Simulation summary

compound & symmetry & system & functional & remark & result & experiment \\
\hline
bismuth scandate & R3m, rhombohedral & at 5 GPa & AM05 & - & computed minimum direct energy gap 3.323 eV & - \\
β-tin nitride & - & under biaxial strain of +2% in the (0001) plane & PBEsol+D3 & - & computed energy band gap 0.00 eV & unstrained Sn3N4 (Fd-3m): band gap = 1.6 eV (powder, soft X-ray absorption and emission spectroscopy) \\
CdHg3STe3 & Pmm2, orthorhombic & - & Stillinger-Weber (force field) & - & softest optical mode frequency at q = 0 (negative if unstable) 42.09 cm^-1 & - \\
BiTaF8 & Cmmm, orthorhombic & - & PBE+D3(BJ) & - & computed energy band gap 3.06 eV & - \\
SrCaTi2O6 & I-42m, tetragonal & uniaxial ε_[110] = +1%, ε⊥ = 0 & r2SCAN & - & mean NN distance 2.067 Å; shortest Ca–neighbor distance in the first coordination shell 2.469 Å; longest center-to-vertex distance in the Ca coordination polyhedron 2.735 Å & - \\
wurtzite gallium nitride & - & - & PBEsol & - & formation energy from the elements -0.58 eV/atom & formation enthalpy = -130 kJ/mol (a quantity whose measured values have been debated) \\
Mn4Fe3AgO12 & Im-3 & - & PBE+U & - & lattice constant a 7.456 Å & - \\
La3Ni2 & R-3, rhombohedral & - & r2SCAN & - & density of states within about 0.4 eV of the Fermi energy 0.999 states/eV per atom & - \\
NaBa2Fe3O6 & Fmmm, orthorhombic & - & PBE+U & - & formation energy from the elements -2.02 eV/atom & - \\
rock-salt magnesium selenide & - & - & WC & doubtful & directional harmonic mean hole mass ⟨1/mh*⟩⁻¹ 0.341 m_e & - \\
Pb2SnTiO6 & R3m, rhombohedral & under biaxial strain of +2% in the (0001) plane, other dimensions fixed & PBE & without LO-TO splitting & ω_max(Γ) 695 cm^-1 & - \\
Ag11CuSn4 & Fmm2, orthorhombic & under biaxial strain of -1.5% in the (010) plane & r2SCAN & - & mean atomic volume 18.2 A^3/atom & - \\
TiVGe2Si2 & F222, orthorhombic & - & PET-MAD-S 1.6 (machine-learned potential) & without LO-TO splitting & ω_max(Γ) 370 cm^-1 & - \\
NbTi3O8 & C2/m & +2.4% biaxial strain in the (001) plane & PBE & - & computed energy band gap 0.00 eV & - \\
TiWAl2 & P3m1 & - & PET-MAD-S 1.6 (machine-learned potential) & - & softest optical mode frequency at q = 0 (negative if unstable) -98.23 cm^-1 & - \\
Ag3Sn & P-6m2, hexagonal & at 10 GPa & PBE+D3 & - & density of states within about 0.2 eV of the Fermi energy 0.254 states/eV per atom; average Fermi velocity 12.88 10⁵ m/s & - \\
LuCd3 & Fm-3m, cubic & at 3 GPa & PBEsol & - & computed energy band gap 0.00 eV & - \\
TiNb2TaC4 & P2/m & +1.6% biaxial strain in the (010) plane & r2SCAN & - & mean atomic volume 11.2 A^3/atom & - \\
HfWTi2O8 & C222, orthorhombic & - & TPSS & - & density of states within about 0.4 eV of the Fermi energy 0.434 states/eV per atom; degree of spin polarisation around EF 63.06 %; largest atomic spin magnetic moment 0.718 Bohr magnetons & - \\
Sr2HfPbO6 & I4/m, tetragonal & in the Sr2HfSnO6 lattice & LDA & - & mean NN distance 2.118 Å; avg. NN distance at the Pb site (6 neighbors) 2.098 Å & - \\
ScZnInC2 & P-4m2 & - & MACE-MPA-0 (machine-learned potential) & - & mean atomic volume 15.4 A^3/atom & - \\
Ga3ScO6 & R32, rhombohedral & - & revPBE & doubtful: it includes the strain energy of another functional's geometry & total energy with respect to the R3-ordered phase 2.864 meV/atom & - \\
AgBiO2 & C2/m, monoclinic & - & r2SCAN & doubtful: it includes the strain energy of another functional's geometry & E − E(P4mm) -178.8 meV/atom & - \\
InGaAl2N4 & Cm, monoclinic & uniaxially strained by +1.2% along [010] & HSE06@PBE & - & computed energy band gap 3.11 eV & - \\
WTeMo2O12 & Imm2, orthorhombic & - & PBEsol & - & computed energy band gap 0.38 eV & - \\
Cu3S2 & P4mm, tetragonal & - & WC & - & mean atomic volume 14.7 A^3/atom & - \\
Hg2ClI & I4mm, tetragonal & uniaxial ε_[110] = +3%, ε⊥ = 0 & r2SCAN+D3(BJ) & - & mean NN distance 2.563 Å; shortest I–neighbor distance in the first coordination shell 2.721 Å; longest center-to-vertex distance in the I coordination polyhedron 2.721 Å & - \\
GeSi3C4 & P3m1 & on the lattice of PbSi3C4 & PET-OMat-S (machine-learned potential) & - & C44 128.0 GPa & - \\
zirconium titanate & C2/m, monoclinic & under biaxial strain of -1% in the (001) plane & PBE & - & lattice constant a 10.88 Å; cell parameter along the b axis 3.879 Å; lattice parameter c 7.871 Å; crystallographic density Dx 4.329 g/cm^3; mean NN distance 1.979 Å; shortest Ti–neighbor distance in the first coordination shell 1.947 Å & unstrained ZrTiO4 (orthorhombic, Pbcn): density = 5.06 g/cm³ \\
copper gallium oxide & R3m, rhombohedral & under biaxial strain of +3% in the (0001) plane & PBEsol & - & lattice constant a 3.344 Å; lattice parameter c 15.10 Å; crystallographic density Dx 5.627 g/cm^3; mean NN distance 1.921 Å; shortest Cu–neighbor distance in the first coordination shell 1.978 Å; longest center-to-vertex distance in the Cu coordination polyhedron 1.978 Å & unstrained CuGaO2 (R-3m): density = 6.034 g/cm³ (X-ray) \\
PtNiSi2 & Pm & +3% shear strain between [100] and [010] & r2SCAN & - & mean NN distance 2.322 Å; shortest Ni–neighbor distance in the first coordination shell 2.280 Å; longest center-to-vertex distance in the Ni coordination polyhedron 2.863 Å & - \\
sodium indium tungstate & P2, monoclinic & - & PBE+U & - & computed energy band gap 2.71 eV & - \\